Compound & Space group & Functional & Volume per atom [Å³ per atom] & observed \\
\hline
ScAlB3 & Cmcm & r²SCAN & 9.9 & - \\
Ba$_2$NdO$_6$Sb & R$\bar{3}$ & HSE & 15.7 & Ba2NdO6Sb (Fm-3m): volume 15.59 Å³/atom (diffraction) \\
Al$_4$As$_4$CdSe & Imm2 & r²SCAN & 23.8 & - \\
CaNaO$_6$TaTi & Pc & r²SCAN & 11.4 & - \\
CuGaSr$_2$ & R3m & r²SCAN & 33.4 & - \\
BaGeLi$_2$Te$_4$ & I$\bar{4}$2m & HSE & 32.2 & - \\
Li$_2$S$_4$SiSn & I$\bar{4}$2m & r²SCAN & 19.9 & - \\
Ga$_2$Ru & Fddd & r²SCAN+rVV10 & 13.9 & - \\